When Ti3S3Se2Te in R3, #146 is calculated with HSE06+D3(BJ), the volume is 19.9 Å³ per atom.
We ran GGA-PBEsol on C40 TaSi2 in P6422 and found that its volume is 14.3 Å³ per atom. As measured, it has a volume of 14.47 Å³/atom (diffraction).
When Zn8Al in I4/mmm, #139 is calculated with SevenNet-l3i5 (machine-learned potential), the volume is 15.4 Å³ per atom.
When Ba2Lu2O5 in P4/mmm, #123 is calculated with r²SCAN-L, the volume is 17.3 Å³ per atom.
When Ba2GaO4 in I4/mmm, #139 is calculated with GGA-PBEsol, the volume is 14.9 Å³ per atom.
We ran r2SCAN meta-GGA on CaZn3Ge in I4mm, #107 (remark: doubtful: it relaxed to a cell whose proportions differ from the given one's by over 8%) and found that its volume is 18.5 Å³ per atom.
When InO in I4/mmm, #139 (at a pressure of 2 GPa) is calculated with mBEEF, the volume is 18.0 Å³ per atom.
When La7In in Fm-3m, #225 (under uniaxial strain of +3% in the [110] direction) is calculated with AM05, the volume is 33.2 Å³ per atom.
When HfTaIn4 in P4/mmm, #123 (+1% equibiaxial strain in (001)) is calculated with HISS+SOC, the volume is 22.5 Å³ per atom.
We ran r2SCAN meta-GGA on HfAg5 in P-62m, #189 and found that its volume is 17.8 Å³ per atom.
When VCrNi8 in P4/m (+1.2% biaxial strain in the (001) plane) is calculated with SevenNet-0 (machine-learned potential), the volume is 11.0 Å³ per atom.
We ran GGA-PBEsol on In2SbGaAlAs5 in Cm (+4.5% uniaxial strain along [001]) and found that its volume is 26.7 Å³ per atom.
We ran DFT-LDA on LaPtSi3 in Fmm2, #42 and found that its volume is 17.8 Å³ per atom.
When Ti3Mo2Pt in P4/mmm is calculated with HSE06 hybrid DFT, the volume is 15.5 Å³ per atom.
We ran vdW-DF3-opt2 on TiNbWAl in P4mm, #99 (at a pressure of 2.5 GPa) and found that its volume is 16.1 Å³ per atom.
When HfTiInN in P-3m1, #164 is calculated with r2SCAN meta-GGA, the volume is 15.6 Å³ per atom.
We ran r2SCAN meta-GGA on Ag2AlBO4 in I-4, #82 and found that its volume is 10.9 Å³ per atom.
When CdGa2S4 in P-42m, #111 is calculated with DFT-LDA, the volume is 21.5 Å³ per atom. Measurements on CdGa2S4 (I-4) find a volume of 22.37 Å³/atom (diffraction).
We ran PET-OMAD-S (machine-learned potential) on GeSi5 in Cmc2_1, #36 and found that its volume is 21.9 Å³ per atom.
When Ta5Ru in Cmmm is calculated with GGA-PBEsol, the volume is 16.8 Å³ per atom.
When Ti2PdN in P6_3/mmc, #194 is calculated with mBEEF, the volume is 12.5 Å³ per atom.
When Ti2W2Ru in I4/mmm, #139 is calculated with GGA-PBEsol, the volume is 15.0 Å³ per atom.
When PtAg2Cu4 in I4/mmm, #139 is calculated with r²SCAN+SOC, the volume is 15.1 Å³ per atom.
When ZrAuPdAl in F-43m, #216 is calculated with r2SCAN meta-GGA, the volume is 17.3 Å³ per atom.
When SrMgAsI in R-3m is calculated with HSE06+D3(BJ), the volume is 30.2 Å³ per atom.
When HfZrAl in Pm, #6 is calculated with GGA-PBEsol, the volume is 20.1 Å³ per atom.
When NaAlSe2 in C2/c, #15 is calculated with r2SCAN meta-GGA, the volume is 25.1 Å³ per atom.
We ran SG4 on LuIn2S4 in Imma, #74 and found that its volume is 23.9 Å³ per atom.
We ran PBEsol+D3 on BaIBr in F-43m, #216 and found that its volume is 40.9 Å³ per atom.
We ran SevenNet-0 (machine-learned potential) on Ba2Sc2Ag2S4TeSe in Amm2, #38 and found that its volume is 25.1 Å³ per atom.
When LaGaOSeS in P2_1/m, #11 is calculated with BEEF-vdW, the volume is 20.1 Å³ per atom.
We ran r²SCAN+rVV10+SOC on Be2Ge2P3Sb in C2, #5 and found that its volume is 19.1 Å³ per atom.